Computed values

- tetragonal Ge1 S2 [P42/nmc], applied [100]–[001] shear of +2.4%: HSE06+D3(BJ) calculated minimum direct band gap 2.548 eV
- Pb3SnS2Se2 [Cmmm], at 6 GPa: r2SCAN+SOC average volume per atom 24.9 Å^3/atom
- tetragonal Au2 Ba1 Ga1 Ge1 [I-4m2], under biaxial strain of -0.75% in the (110) plane: r²SCAN average volume per atom 23.1 Å^3/atom
- tetragonal Al4 Cu1 Ir3 [P4/mmm]: GGA-PBEsol average volume per atom 13.3 Å^3/atom
- NS2 [Im-3]: rVV10 wavenumber of the lowest-lying optical phonon at the Brillouin zone centre (negative if imaginary) 31.06 cm-1
- inverse perovskite Ti3InN, under biaxial strain of +1% in the (001) plane: vdW-DF3-opt1 (remark: without LO-TO splitting) highest Γ-point phonon frequency 626 cm-1
- triclinic Au2 Ba1 Se1 Si1 Te3 [P1]: r2SCAN+D3(BJ)-ATM (remark: doubtful: it includes the strain energy of another functional's geometry) formation energy per atom -0.66 eV per atom
- PdPt2Sb2 [R-3m]: PET-OMat-S (machine-learned potential) elastic stiffness coefficient c44 35.45 GPa, VRH Poisson's ratio 0.405, longitudinal acoustic velocity (polycrystalline average) 3.490 km/s, transverse elastic wave velocity in the polycrystal 1.397 km/s, θ_D from the mean sound velocity 172.3 K
- monoclinic Mo1 S4 Sn1 [Cm]: HISS+SOC calculated band gap 0.00 eV
- NbS2 [R-3m]: r²SCAN electronic density of states near the Fermi level (within about 0.2 eV) 0.613 states/eV per atom, average Fermi velocity 4.399 10⁵ m/s
- rhombohedral La1 S2 Tl1 [R3m]: vdW-DF2 harmonic average of the effective mass of holes over crystal directions 0.563 m₀
- La2ZnTiO6 [R-3]: HSE calculated minimum direct band gap 4.922 eV; vs lab value: La2ZnTiO6 (P21/c): band gap 3.9 eV (powder, diffuse reflectance)
- cubic F6 Sn1 Sr1 [Fm-3m]: PET-MAD-S 1.6 (machine-learned potential) (remark: without LO-TO splitting) highest Γ-point phonon frequency 621 cm-1
- cubic Cd7 Sn1 [Fm-3m]: LDA electronic density of states near the Fermi level (within about 0.2 eV) 0.352 states/eV per atom
- tetragonal Ag3 Pd1 [I4/mmm]: LDA (VWN) calculated band gap 0.00 eV
- monoclinic La3 Lu1 P3 Sb3 Y2 [Cm]: MACE-MPA-0 (machine-learned potential) bulk elastic modulus 65 GPa
- orthorhombic Mo1 N8 Sc4 W1 [F222]: HISS calculated band gap 2.17 eV
- Ga2Sc3N5 [C2/m]: HSE crystal density 5.412 g cm⁻³, mean distance to the closest neighbouring atom 2.146 Å, lattice parameter a 10.30 Å, b 3.113 Å, lattice parameter c 7.558 Å, interaxial angle β in the conventional cell 119.3 °
- tetragonal S3 Sr1 [P-421m]: PET-OMAD-S (machine-learned potential) formation energy per atom -1.10 eV per atom
- orthorhombic Mg3 O4 Zn1 [Pmm2], (001) biaxial strain, ε_∥ = +3%, ε_⊥ = 0: Hartree-Fock calculated band gap 11.80 eV
- tetragonal Ag2 K1 Sb1 Se4 [I-42m], under biaxial strain of -0.5% in the (100) plane: r²SCAN average volume per atom 28.8 Å^3/atom
- cubic Ag1 Ca1 Eu1 Mg1 [F-43m]: PET-OMat-S (machine-learned potential) (remark: not the ground state) formation energy per atom -0.17 eV per atom
- monoclinic Hg1 S1 Se2 Zn2 [Cm]: r²SCAN harmonic average of the effective mass of holes over crystal directions 0.247 m₀
- ZnTiN2 [I-42d]: r²SCAN formation energy per atom -1.06 eV per atom